HSE06 predicts that Mg2ZnO3 (Immm, orthorhombic) has a theoretical smallest valence-to-conduction band gap at the same k-point of 3.196 eV.
r2SCAN predicts that ZrV3C4 (Pmm2, orthorhombic) (at the lattice parameters of TiV3C4) has a theoretical bandgap energy of 0.0 eV.
PBEsol gives Zr4B2SnGe (P-6m2) a formation energy per atom of -0.6 eV atom⁻¹.
WC gives HfZrB2 (Amm2, orthorhombic) a density of states N(E) averaged over approximately E_F ± 0.2 eV of 0.658 states/eV per atom and a mean carrier speed at the Fermi energy of 3.663 10⁵ m/s.
PBEsol gives Mg3BeN2O (P4/mmm, tetragonal) an average electron effective mass of 0.24 m_0.
SCAN+rVV10 predicts that TiRhPdCu (Pmmm, orthorhombic) has a volume of 13 A^3/atom.
r2SCAN predicts that SrTiO3 (P21/m, monoclinic) has a theoretical smallest valence-to-conduction band gap at the same k-point of 4.617 eV. Experimentally, SrTiO3 (cubic perovskite) has a smallest direct gap of 3.75 eV (298 K, Gamma-Gamma).
PBEsol predicts that cuprite (Cu2O) (remark: without LO-TO splitting) has a highest optical phonon frequency at Γ of 652 1/cm. When it is measured, the highest zone-centre phonon is 605 cm⁻¹ (cuprite, single crystal, infrared reflectance with Kramers-Kronig transformation).